Computed values

According to PBEsol, GaAl5P3As3 (space group P3m1) (under 1 GPa pressure) has a volume of 21.3 Å³ per atom.
At the PBE level, W3MoO12 (space group Pmm2) (-1.6% (001) biaxial strain) shows a volume of 14.2 Å³ per atom.
According to CHGNet 0.3.0 (machine-learned potential), PtNi3Si4 (space group Pm) has a volume of 13.0 Å³ per atom.
According to CHGNet 0.3.0 (machine-learned potential), KLaZr2O6 (space group P4/mmm) has a volume of 14.6 Å³ per atom.
Experiment gives AgCl (Fm-3m) a volume of 21.33 Å³/atom (diffraction). According to PBE, silver chloride (space group P6_3mc) has a volume of 27.7 Å³ per atom.
According to optB88-vdW, SiGe (space group Pmm2) has a volume of 22.1 Å³ per atom.
According to PBE, CoWP (space group Pnma) (-1.2% (001) biaxial strain) has a volume of 12.1 Å³ per atom.
According to PET-OMat-S (machine-learned potential), In2AlSbAs2 (space group Imm2) has a volume of 29.6 Å³ per atom.
According to PBE, layered LiNiO2 (space group R-3m) (at 5 GPa) has a volume of 8.3 Å³ per atom.
According to PBEsol, VTa (space group Cmmm) has a volume of 15.6 Å³ per atom.
According to PET-OMat-S (machine-learned potential), Ba2FeNbO6 (space group P4/mmm) (-2% biaxial strain in the (110) plane) (remark: not the ground state) has a volume of 13.6 Å³ per atom.
According to LDA, Ruddlesden-Popper Sr2HfO4 (space group I4/mmm) (+2% uniaxial strain along [100]) has a volume of 14.7 Å³ per atom.
According to r2SCAN, Al6N5As (space group Cm) has a volume of 11.9 Å³ per atom.
According to GFN1-xTB (tight binding), SnGe (space group I-4m2) has a volume of 20.0 Å³ per atom.
At the PBE+D3 level, Ba3N (space group P6_3/mcm) (under uniaxial strain of +0.5% in the [0001] direction) shows a volume of 44.9 Å³ per atom.
According to r2SCAN, GeSc2SeTe3 (space group Imm2) (under 0.5 GPa pressure) has a volume of 27.7 Å³ per atom.